Simulation summary

W4C3 (R-3m) was studied in PBEsol, where its ΔH_f equals 0.1 eV/atom.

inverse Heusler Mn2CoGe (-0.75% isotropic strain within the (001) plane) was studied in PBEsol (remark: doubtful), where its mean atomic volume equals 11 Å^3/atom.

Within r2SCAN, D022 VPt3 is found to have a unit cell dimension a of 3.861 Å, a lattice constant c of 7.905 Å, a crystallographic density D_x of 17.93 g/cm^3 and a nearest-neighbor distance averaged over all atoms of 2.730 Å. When it is measured, a = 3.846, c = 7.796 Å.

lithium aluminate (LiAlO2) (Aem2) was studied in HSE06, where its ΔH_f equals -2.8 eV/atom. Experimentally, LiAlO2 (P41212) has a formation enthalpy of -1190 kJ/mol (298 K, Kubaschewski's thermochemical tables).

Within rVV10, C4H8N10O8 (P-1) is found to have a wavenumber of the lowest-lying optical phonon at the Brillouin zone centre (negative if imaginary) of 49.67 cm⁻¹.

C28H30O2S2 (P-1) (under 1.5 GPa) was studied in rVV10 (remark: doubtful: the cell isn't fully relaxed), where its CBM effective mass equals 1.43 m_0.

GeSi3O8 (Cmmm) was studied in TM, where its mean atomic volume equals 8 Å^3/atom.

Within r2SCAN, SiGe4 (R-3m) (-1% isotropic strain within the (11-20) plane) is found to have a strain energy of 3.026 meV/atom and a half-trace of the in-plane stress tensor (compression negative) of -1.824 GPa.

Within PBEsol, ZrCrRh2 (Pmmm) is found to have a DOS near E_F (about ±0.4 eV) of 0.847 states/eV per atom and a largest atomic spin magnetic moment of 2.900 μB.

Within GFN1-xTB (tight binding), Pb4GeSe3Te2 (R-3m) is found to have a wavenumber of the lowest-lying optical phonon at the Brillouin zone centre (negative if imaginary) of -197.7 cm⁻¹.

Within r²SCAN+D3(BJ), WSSe (P-6m2) (-1% biaxial strain in the (0001) plane) is found to have a CBM effective mass of 0.43 m_0.

Within LAK, GeBiSbTe4 (Cm) is found to have a theoretical direct gap E_g,dir of 0.403 eV. As measured, GeBiSbTe4 (trigonal, R-3m) has a band gap of 0.2 eV.

Within SevenNet-l3i5 (machine-learned potential), Sc8AsPBi6 (Immm) ((100) biaxial strain, ε_∥ = +1%, ε_⊥ = 0) is found to have a strain energy of 2.260 meV/atom and a half-trace of the in-plane stress tensor (compression negative) of 1.387 GPa.

U2Ni2In (P4/mbm) was studied in TASK, where its DOS near E_F (about ±0.2 eV) equals 1.431 states/eV per atom, its electron spin polarization in an energy window around E_F equals 60.55 % and its largest atomic spin magnetic moment equals 2.197 μB.

Within PBEsol, MgGe2 (I4/mmm) is found to have a DOS near E_F (about ±0.2 eV) of 0.441 states/eV per atom, a mean carrier speed at the Fermi energy of 11.31 10⁵ m/s, an isotropic shear modulus μ (Hill approximation) of 11.24 GPa, a VRH-averaged elastic modulus E of 31.65 GPa, a relative total energy (R-3m phase taken as zero) of 87.84 meV/atom and a Voigt-Reuss-Hill Poisson ratio ν_VRH of 0.408.

MgGaSiN3 (Cc) ((001) biaxial strain, ε_∥ = +2%, ε_⊥ = 0) was studied in PBEsol, where its m_h* (harmonic average over directions) equals 1.309 m_0, its strain energy equals 11.66 meV/atom and its half-trace of the in-plane stress tensor (compression negative) equals 8.396 GPa.

Ti3GeN2 (P6_3/mmc) was studied in MACE-MPA-0 (machine-learned potential), where its isotropic shear modulus μ (Hill approximation) equals 128.3 GPa, its VRH-averaged elastic modulus E equals 318.1 GPa, its elastic modulus C11 equals 361.3 GPa, its elastic modulus C12 equals 96.06 GPa, its elastic modulus C13 equals 139.9 GPa and its elastic modulus C33 equals 358.7 GPa.

Within BEEF-vdW, Sr2CoB2O6 (C2/m) (-1.5% isotropic strain within the (001) plane) is found to have a theoretical VBM–CBM gap of 0.7 eV. In experiments on unstrained Sr2CoB2O6 (C2/m), the band gap is 3.5 eV (powder, UV-vis diffuse reflectance).

Within PBEsol, Li4CdN2 (C2/m) (-2.4% isotropic strain within the (0001) plane) is found to have a mean atomic volume of 10 Å^3/atom.

Co3Ni5 (P4/mmm) was studied in MACE-MPA-0 (machine-learned potential), where its isotropic shear modulus μ (Hill approximation) equals 109.8 GPa, its VRH-averaged elastic modulus E equals 282.4 GPa, its elastic modulus C11 equals 395.1 GPa, its elastic modulus C12 equals 99.16 GPa, its elastic modulus C13 equals 166.6 GPa and its elastic modulus C33 equals 325.3 GPa.

Within r2SCAN, NbVRu4Zn2 (P4/mmm) (under uniaxial strain of -0.5% in the [110] direction) is found to have an average Poisson strain of 0.154 %.

Ca6SO2Br6 (P-31m) was studied in SevenNet-l3i5+D3(BJ) (machine-learned potential), where its bulk elastic modulus equals 21 GPa.

HgSb2SeSCl2 (Cm) was studied in evGW0@r²SCAN, where its theoretical VBM–CBM gap equals 2.2 eV.

Within WC, InAg6Al (P4/mmm) is found to have a mean atomic volume of 17 Å^3/atom.